Simulation summary

Neutral H in an interstitial position in Bi3InTe6 (Cmc21) (40-atom cell, from the pure elements) was studied in DFT-PBEsol, where its defect formation energy equals 0.43 eV.
Cu substituting for Ni in Mg2Ni3As (R-3m) (1 in 12) was studied in r²SCAN+rVV10, where its energy of substitution equals 0.46 eV.
Measurements on undoped ZrS2 (phase not stated) find a band gap of 1.68 eV (single crystal, 298 K, indirect, E perpendicular to c, optical transmission). Y substituting for Zr in ZrS2 (P63mc) (1 in 8) was studied in HSE06+D3(BJ), where its calculated maximum bandgap in the neighbourhood of the Fermi energy equals 1.499 eV and its calculated energy separation between the highest filled and lowest empty states equals 0.000 eV.
La5TlSe2S2 (Cm) was studied in DFT-r2SCAN, where its average nearest-neighbor distance around Se (CN = 6) equals 3.074 Å and its average nearest-neighbor distance around S (CN = 6) equals 3.024 Å.
Within PET-OMAD-S (machine-learned potential), Ti3Ru (Immm) is found to have an average volume per atom of 15.2 Å³ per atom.
Within v2-sregTM, the (100) LaIr2B2C surface (I4/mmm) (5.8 Å film) is found to have an average DOS within approximately ±0.2 eV of the Fermi level of 0.402 states/eV per atom.
Within HISS, TaNb3S8 (Immm) (remark: doubtful: the cell and its end members may not have kept one structure) is found to have a ΔE_mix vs. P42/mnm NbS2 and P42/mnm TaS2 of -21.32 meV/atom.
Lu substituting for Nb in NbS (P3m1) (1 in 18) was studied in DFT-r2SCAN, where its energy of substitution equals -1.65 eV.
A neutral Ag monovacancy (next to 10 Ag and 2 Pd) in PdAg8 (I4/mmm) (27-atom cell, Pd-rich) was studied in r²SCAN+rVV10, where its defect formation energy equals 1.14 eV.
the (100) AuIn8 surface (I4/mmm) (14.7 Å film) was studied in DFT-HSE06, where its calculated band gap equals 0.00 eV.
the (110) Cr5Mn surface (C2/m) (10.6 Å film) was studied in HISS, where its calculated band gap equals 0.00 eV.
the (110) Ge3C2 surface (Imm2) (8.1 Å film) was studied in HISS+SOC (remark: doubtful: this k-mesh is coarse for a metal), where its EA equals 4.43 eV.
Experiment gives undoped PbSnO3 (Fd-3m) a band gap of 2.8 eV (powder, UV-vis diffuse reflectance). Within DFT (LDA), a neutral Sn monovacancy (site 1 of 2) in PbSnO3 (C2/c) (40-atom cell) is found to have a calculated maximum bandgap in the neighbourhood of the Fermi energy of 0.884 eV and a calculated energy separation between the highest filled and lowest empty states of 0.884 eV.
Within DFT-HSE06, the (100) LaCoBC surface (P4/nmm) (9.3 Å film) (remark: doubtful: it includes the strain energy of another functional's geometry) is found to have a surface energy σ of 1.06 J/m^2.
A neutral Br-on-I antisite in PbCdBr2I2 (C2/m) (36-atom cell, from the pure elements) was studied in rVV10, where its defect formation energy equals -0.28 eV.
S substituting for O in Ru4Cu3O12 (Im-3) (1 in 24) was studied in DFT-r2SCAN, where its average DOS within approximately ±0.4 eV of the Fermi level equals 0.657 states/eV per atom.
Within DFT-HSE06, V substituting for W (site 1 of 5) in TaW5Mo (Fmm2) (20% V) is found to have an average DOS within approximately ±0.4 eV of the Fermi level of 0.432 states/eV per atom.
InGa5P2As4 (Pmm2) was studied in DFT-HSE06, where its calculated maximum bandgap in the neighbourhood of the Fermi energy equals 1.468 eV and its calculated energy separation between the highest filled and lowest empty states equals 1.468 eV.
The (110) surface of MgRuCoSi (F-43m) (8.2 Å film) was studied in vdW-DF-cx (remark: doubtful: it includes the strain energy of another functional's geometry), where its surface energy σ equals 2.11 J/m^2.
Within DFT-PBEsol, the (11-20) CaAg2Se2 surface (P-3m1) (6.4 Å film) is found to have an ionization energy of 4.66 eV.
Within SCAN, a neutral Te monovacancy (site 1 of 3) in ordered CdSe0.375Te0.625 (Cm) (32-atom cell) is found to have a calculated maximum bandgap in the neighbourhood of the Fermi energy of 1.240 eV and a calculated energy separation between the highest filled and lowest empty states of 1.240 eV.
Within DFT-r2SCAN, BaCaTiSe4 (P21/m) is found to have a ΔH_f of -1.88 eV atom⁻¹.
Within DFT-HSE06, Cu substituting for Ni in hexagonal perovskite BaNiO3 (1 in 6) (remark: doubtful) is found to have a calculated maximum bandgap in the neighbourhood of the Fermi energy of 1.112 eV.
A (100) thin film of Pd7In (about 8 Å thick, with Cd for the outermost In) was studied in r²SCAN-L, where its calculated band gap equals 0.00 eV.